Computed values

Hf$_3$V$_8$W (space group P3m1) by r2SCAN -> cell volume per atom 15.5 Å^3/atom
O$_6$RaTe$_2$ (space group Cmcm) by r2SCAN -> cell volume per atom 15.2 Å^3/atom
CsI$_8$Mn$_2$Sr (space group P-3) by r2SCAN+U+rVV10 -> cell volume per atom 43.4 Å^3/atom
Ru2AlSi (space group Fm-3m) by r2SCAN -> cell volume per atom 12.6 Å^3/atom
β′-AuZn by r2SCAN -> cell volume per atom 15.6 Å^3/atom; vs experimental value: volume 15.48 Å³/atom (diffraction)
MoV$_2$W (space group Fm-3m) by r2SCAN -> cell volume per atom 14.3 Å^3/atom
IrPd2Ga8 (space group C2/m) by r2SCAN -> cell volume per atom 16.4 Å^3/atom
Au$_4$Sn$_3$Zn$_2$ (space group C2/m) by r2SCAN -> cell volume per atom 20.9 Å^3/atom
H$_6$KNa$_5$ (space group C2/m) by r2SCAN -> cell volume per atom 15.3 Å^3/atom
Ag$_3$Cl$_6$I$_2$Zr (space group C2/m) by r2SCAN+rVV10 -> cell volume per atom 26.7 Å^3/atom
CoY$_2$Zn (space group P2$_1$/m) by r2SCAN -> cell volume per atom 22.0 Å^3/atom
Ca$_2$GeNi$_2$ (space group C2/c) by r2SCAN -> cell volume per atom 18.9 Å^3/atom
CsTmCdBr6 (space group P312) by r2SCAN+rVV10 -> cell volume per atom 39.0 Å^3/atom
YScPtZn (space group F-43m) by r2SCAN -> cell volume per atom 19.9 Å^3/atom
C$_2$H$_2$F$_5$N$_3$S (space group P2$_1$/c) by r2SCAN+rVV10 -> cell volume per atom 10.9 Å^3/atom; vs experimental value: volume 11.42 Å³/atom (90 K, diffraction)
TiZn$_7$ (space group R-3m) by r2SCAN -> cell volume per atom 14.5 Å^3/atom
ZrMnGa (space group Imma) by r2SCAN -> cell volume per atom 17.1 Å^3/atom
B$_6$Ru$_8$Y$_3$ (space group Fmmm) by r2SCAN -> cell volume per atom 13.4 Å^3/atom
La$_4$S$_2$SeTe (space group P2/m) by r2SCAN+rVV10 -> cell volume per atom 28.1 Å^3/atom
C10H8N14O10 (space group P-1) by r2SCAN+rVV10 -> cell volume per atom 10.0 Å^3/atom; vs experimental value: volume 10.41 Å³/atom (173 K, diffraction)
N$_2$Pr$_4$Se$_3$ (space group C2/c) by r2SCAN -> cell volume per atom 24.8 Å^3/atom; vs experimental value: volume 24.10 Å³/atom (diffraction)
C$_{16}$H$_{16}$ClNO$_3$ (space group P2$_1$) by r2SCAN+rVV10 -> cell volume per atom 9.4 Å^3/atom
MoO$_5$Sr$_2$ (space group C2/m) by r2SCAN -> cell volume per atom 17.2 Å^3/atom
Na$_2$Pb$_2$Pd$_3$ (space group R-3m) by r2SCAN -> cell volume per atom 20.5 Å^3/atom